Calculated properties

When RhIn2 [P4/mmm] is calculated with PET-OMat-S (machine-learned potential), the bulk elastic modulus is 85 GPa.
When CsLiTe [P4/nmm, No. 129] is calculated with DFT-LDA, the lowest Γ-point phonon frequency excluding acoustic modes (imaginary reported as negative) is 49.31 cm-1.
We ran r²SCAN+D4 on CsHgInI6 [P312, No. 149] and found that its E_f is -0.97 eV/atom.
Experimentally, CuI (F-43m) has a highest zone-centre phonon of 133 cm⁻¹ (single crystal, 80 K, Raman). We ran rVV10 on CuI [C2/m, No. 12] (remark: without LO-TO splitting) and found that its highest phonon wavenumber at q = 0 (without LO–TO splitting) is 228 cm-1.
When SnGe4Si7 [P3m1, No. 156] is calculated with PET-OMat-S (machine-learned potential), the bulk elastic modulus is 71 GPa.
When MgCdZn2O4 [I-4m2] (+1% biaxial strain in the (001) plane) is calculated with TASK, the computed E_gap is 1.81 eV.
When SrMg4S2O3 [Cm, No. 8] is calculated with DFT (PBEsol) (remark: doubtful: the cell and its end members may not have kept one structure), the SrMg4S5–SrMg4O5 mixing energy (C2/m endmembers as reference) is 107.9 meV atom⁻¹.
When Rb4PbP2 [R-3m, No. 166] is calculated with r2SCAN meta-GGA, the mean density of states in a window of roughly ±0.2 eV centred on EF is 1.222 states/eV per atom.
When BaPdCdGa [R3m, No. 160] (uniaxially strained by -1% along [0001]) is calculated with DFT (PBEsol), the mean density of states in a window of roughly ±0.2 eV centred on EF is 0.606 states/eV per atom, the mean Fermi velocity ⟨vF⟩ is 4.746 10⁵ m/s, the E_strained − E_unstrained is 0.392 meV atom⁻¹ and the uniaxial stress (tension positive) is -0.418 GPa.
When Zn4S2SeTe [I-42m, No. 121] is calculated with PET-MAD-S 1.6 (machine-learned potential) (remark: without LO-TO splitting), the highest phonon wavenumber at q = 0 (without LO–TO splitting) is 289 cm-1.
We ran HSEsol on HfZrIn [P4/nmm, No. 129] and found that its mean density of states in a window of roughly ±0.2 eV centred on EF is 0.650 states/eV per atom.
We ran HSE06 hybrid DFT on Co2Ni4AlGe5 [I4/mmm] and found that its net magnetization is 0.17 μ_B/atom.
When BaCdGa2Al [I-4m2] is calculated with DFT (PBEsol), the bulk elastic modulus is 55 GPa.
When Sc3GaN4 [Cmmm, No. 65] (-0.5% biaxial strain parallel to (010)) is calculated with PBEsol on HSE06 bands + spin-orbit coupling, the directionally averaged electron mobility at 300 K is 406.0 cm2/V·s, the directionally averaged electron mobility in the plane of the applied strain at T = 300 K is 565.8 cm2/V·s, the μe at 300 K (⊥ strained plane) is 86.45 cm2/V·s, the isotropically averaged hole mobility (T = 300 K) is 195.9 cm2/V·s, the ⟨μh⟩ in the strained plane (300 K) is 242.6 cm2/V·s and the hole mobility μ⊥ at 300 K (perpendicular to the strain plane) is 102.6 cm2/V·s.
When LiSePS [Pm, No. 6] is calculated with vdW-DF2, the volume is 21.9 A^3/atom.
When Ca2MnN2 [C2/m, No. 12] is calculated with rMS-RPBEl, the highest spin magnetic moment among all atomic sites is 2.231 Bohr magnetons.
We ran r²SCAN+D3(BJ) on ZrTeS4 [P2/m] and found that its volume is 23.8 A^3/atom.
When GaGeBi [R-3m, No. 166] is calculated with r2SCAN meta-GGA, the E_f is 0.10 eV/atom.
We ran HSE06 hybrid DFT on YbWF6 [Fm-3m] (remark: doubtful: the result may have an error that comes from the set-up or the analysis) and found that its lowest Γ-point phonon frequency excluding acoustic modes (imaginary reported as negative) is -1548 cm-1.
We ran DFT-LDA on HgMgSe2 [Pmc21, No. 26] (+2.4% biaxial strain parallel to (001)) and found that its computed smallest valence-to-conduction band gap at the same k-point is 0.486 eV.
We ran r²SCAN+SOC on KNaLiVTe4 [I-4, No. 82] and found that its E_f is -0.77 eV/atom.
When Cr5Pb [Cmmm, No. 65] (at the lattice parameters of V5Pb) is calculated with DFT (PBEsol) (remark: doubtful), the ⟨dNN⟩ is 2.517 Å and the average distance from the Cr site to the atoms in its nearest-neighbour shell is 2.749 Å.
When Zn6S5Te [Cm, No. 8] (uniaxially strained by -1% along [010]) is calculated with DD-RSH-CAM, the computed smallest valence-to-conduction band gap at the same k-point is 2.158 eV.
We ran r2SCAN meta-GGA on Au3AsTe4 [I-42m, No. 121] (+1.5% biaxial strain parallel to (001)) and found that its length of lattice vector a is 6.374 Å, its lattice constant c is 12.14 Å, its crystallographic density Dx is 7.917 g/cm^3, its ⟨dNN⟩ is 2.712 Å, its distance from arsenic to the closest atom in its first coordination shell is 2.731 Å and its d_max from As to its first coordination shell is 2.731 Å.